Computed values

* Ag1 Mg1 Pd1 Sn1 in F-43m, #216, at the lattice parameters of LiMgPdSn: DFT-PBEsol (remark: without LO-TO splitting) top zone-centre optical mode 247 cm⁻¹
* MgHgS2 in P-4m2, -2% biaxial strain in the (001) plane: GW (G0W0@PBE) computed VBM–CBM gap 1.97 eV
* Hf3 N4 Si1 in Pm-3m, #221: DFT-PBEsol formation energy from the elements -1.29 eV/atom
* barium carbonate in R3m, #160, under uniaxial strain of +4.5% in the [0001] direction: DFT-r2SCAN (remark: doubtful) c-axis lattice parameter 9.369 Å
* alpha-zirconium: DFT (LDA) near-Fermi-level density of states (DOS, window half-width ≈ 0.2 eV) 1.041 states/eV per atom, isotropically averaged Drude plasma energy 4.190 eV, basal-plane Drude plasma energy ħω_p 4.010 eV, ħω_p,c 4.529 eV, direction-averaged ρλ 12.10 10⁻¹⁶ Ω m², product of resistivity and electron mean free path in the ab plane 14.29 10⁻¹⁶ Ω m²
* Al1 N2 Y1 in P3m1, #156: HSE06@PBE computed min. direct gap 3.593 eV
* delafossite LaCuO₂ in R-3m, #166: PBE0 computed min. direct gap 4.669 eV
* sodium in P6₃/mmc, #194: DFT-PBEsol (remark: doubtful) mean nearest-neighbor separation 3.658 Å, a-axis lattice constant 3.658 Å, c-axis lattice parameter 6.129 Å, minimum nearest-neighbour distance for Na 3.658 Å [experiment: a = 3.767, c = 6.154 Å (hcp A3, below 51 K)]
* Ga in Cmce, +1% uniaxial strain along [100]: DFT-PBEsol near-Fermi-level density of states (DOS, window half-width ≈ 0.2 eV) 0.227 states/eV per atom, average electron speed at the Fermi level 7.859 10⁵ m/s, isotropically averaged Drude plasma energy 6.386 eV, direction-averaged ρλ 14.41 10⁻¹⁶ Ω m²
* Ag1 Al3 in P-3m1, #164: DFT-r2SCAN e-ph resistivity at room temperature (I ∥ ab) 5.428 μΩ-cm, c-axis electron-phonon resistivity at room temperature 5.165 μΩ-cm, e-ph coupling constant 0.427, electronic mean free path at room temperature 15.37 nm
* rutile-type silicon dioxide: HSE06@PBE computed min. direct gap 7.537 eV [experiment: optical gap = 8.75 eV (single crystal, 290 K, optical absorption threshold)]
* B1 titanium monocarbide, (110) in-plane biaxial strain of -0.8%: DFT-r2SCAN frequency of the lowest Γ-point optical mode (negative values denote imaginary frequencies) 509.7 cm⁻¹
* Au1 Pt1 in P4/mmm, #123: PET-MAD-S 1.6 (machine-learned potential) (remark: doubtful: it relaxed to a cell whose proportions differ from the given one's by over 8%) C44 46.86 GPa, Poisson's ratio (Voigt–Reuss–Hill average) 0.402, longitudinal sound speed in the polycrystalline material 3.337 km/s, polycrystalline transverse sound velocity 1.354 km/s, Θ_D (elastic) 179.3 K
* 2H-Si₀.₅Ge₀.₅, (0001) in-plane biaxial strain of +3.6%: GFN1-xTB (tight binding) energy relative to the unstrained structure 27.75 meV atom⁻¹, average in-plane normal stress (+ tensile, − compressive) 4.910 GPa
* MgAuSn in P63mc: DFT-r2SCAN bulk modulus B_0 65 GPa
* WZ indium(III) phosphide: DFT-PBEsol C33 130.0 GPa, C44 26.43 GPa, Poisson's ratio (Voigt–Reuss–Hill average) 0.294, calculated Vickers hardness (empirical relation) 4.818 GPa, longitudinal sound speed in the polycrystalline material 4.785 km/s, polycrystalline transverse sound velocity 2.586 km/s [experiment: InP (F-43m): Poisson's ratio = 0.36, longitudinal speed of sound = 4.99 km/s; InP (sphalerite, F-43m): Vickers hardness = 435 kgf/mm² (square pyramid, H50 load); InP (zincblende, F-43m): transverse speed of sound = 3.1 km/s (300 K)]
* Al1 B1 P2 in P-4m2, #115: HSE06@PBE computed min. direct gap 1.463 eV
* ordered AlP₀.₅As₀.₅ in P-4m2, #115, (001) in-plane biaxial strain of +3%: DFT-PBEsol a-axis lattice constant 4.059 Å, c-axis lattice parameter 5.392 Å, crystallographic density D_x 2.988 g/cm^3, mean nearest-neighbor separation 2.423 Å, shortest P–X distance (X in the first shell) 2.409 Å, largest P–ligand distance in the first coordination shell 2.409 Å
* InAlN2 in P3m1, -1.6% biaxial strain in the (0001) plane: GW (G0W0@PBE) computed min. direct gap 1.807 eV [experiment: Al0.5In0.5N (alloy, wurtzite, P63mc): optical gap = 2.56 eV (film, sputtered on sapphire, degenerate n-type 10^20-10^21 cm-3, Burstein-Moss shifted)]
* CsCl-type RuGa, (110) in-plane biaxial strain of +2%: DFT-PBEsol resistivity ρ at 300 K 14.4 μΩ-cm
* purple plague (AuAl2) in Fm-3m: PET-OMAD-S (machine-learned potential) Hill shear modulus 36.29 GPa, VRH-averaged elastic modulus E 97.30 GPa, C11 133.2 GPa, C12 85.87 GPa, C44 48.33 GPa, Poisson's ratio (Voigt–Reuss–Hill average) 0.341
* wurtzite ZnO in P63mc, +1.5% uniaxial strain along [0001]: vdW-DF-cx energy relative to the unstrained structure 1.093 meV atom⁻¹, uniaxial stress σ (positive in tension) 2.188 GPa
* B3N2As in I-4m2, +0.8% biaxial strain in the (001) plane: GFN1-xTB (tight binding) energy relative to the unstrained structure 1.845 meV atom⁻¹, average in-plane normal stress (+ tensile, − compressive) 4.417 GPa
* C1 Hf2 N2 Ti1 in P-3m1, #164: RPBE computed VBM–CBM gap 0.00 eV
* ordered Al₀.₂₅In₀.₇₅N in P-43m, #215: WC computed VBM–CBM gap 0.47 eV
* Au1 Li2 Sn1 in F-43m, #216, under 4 GPa pressure: PET-OMAD-S (machine-learned potential) (remark: without LO-TO splitting) top zone-centre optical mode 372 cm⁻¹
* I1 Na1 S4 in I4₁/amd, #141: PBE+D4 volume per atom 28.2 Å³/atom
* ordered Sc₀.₇₅In₀.₂₅N in R-3m, #166: mBJ computed min. direct gap 2.541 eV
* half-Heusler magnesium silver antimonide: DFT-r2SCAN near-Fermi-level density of states (DOS, window half-width ≈ 0.2 eV) 0.125 states/eV per atom
* hexagonal lanthana: PET-OMAD-S (machine-learned potential) (remark: doubtful: it relaxed to a cell whose proportions differ from the given one's by over 8%) volume per atom 15.8 Å³/atom [experiment: La2O3 (Ia-3): volume = 18.62 Å³/atom (diffraction)]
* hexagonal tantalum diboride: DFT-PBEsol a-axis lattice constant 3.085 Å, c-axis lattice parameter 3.294 Å, crystallographic density D_x 12.39 g/cm^3, mean nearest-neighbor separation 1.996 Å, average distance d_avg from Ta to the 12 nearest atoms 2.426 Å [experiment: a = 3.078, c = 3.265 Å (AlB2 type), density = 12.6 g/cm³ (AlB2 type, X-ray density)]
* Al2 Co1 Cu1 in Fm-3m, #225: DFT-PBEsol bulk modulus B_0 161 GPa